Simulation summary

Q: What does rSCAN give for VCr2O6(001) surface in P42/mnm (thickness t = 4.3 Å)?
A: The net magnetization is 0.56 μB/atom.

Q: What does PBEsol give for Pb4Hf2ZrNbO12 in I4/mmm (remark: doubtful)?
A: The DOS within ~0.4 eV of EF is 0.199 states/eV per atom.

Q: What does PBE give for HgCdSeTe(11-20) surface in R3m (thickness t = 4.6 Å)?
A: The mean nearest-neighbor separation is 2.663 Å, the distance between the top and bottom atomic planes of the slab is 3.017 Å and the minimum distance between any two atoms is 2.600 Å.

Q: What does PET-MAD-S 1.6 (machine-learned potential) give for AgAl6 in R-3?
A: The G_VRH is 40.27 GPa, the isotropic Young's modulus in the Voigt–Reuss–Hill (VRH) scheme is 105.4 GPa, the elastic tensor component C11 is 146.4 GPa, the elastic tensor component C12 is 67.93 GPa, the elastic tensor component C13 is 61.35 GPa and the elastic tensor component C33 is 151.7 GPa.

Measurements on TiCo (Pm-3m) find a formation enthalpy of -82.6 kJ/mol (298 K, direct synthesis calorimetry).
Task: estimate the PBEsol result for B2 TiCo in Pm-3m (remark: doubtful: it includes the strain energy of another functional's geometry).
Answer: heat of formation -0.36 eV atom⁻¹

Q: What does PBE give for a neutral vacant cadmium site (site 3 of 4) in ordered Cd0.5Zn0.5S in P3m1 (48-site supercell)?
A: The average nearest-neighbor outward relaxation at the defect site is -0.161 Å and the maximum host-atom displacement is 0.223 Å.

Q: What does r2SCAN+D3(BJ) give for the (100) surface of Mg3RuC4 in Immm (5.1 Å film)?
A: The DOS within ~0.2 eV of EF is 0.521 states/eV per atom.

Q: What does HSE03 give for Y2ScInN4(010) surface in C2/m (thickness t = 8.4 Å)?
A: The valence band maximum below the vacuum level is 3.76 eV.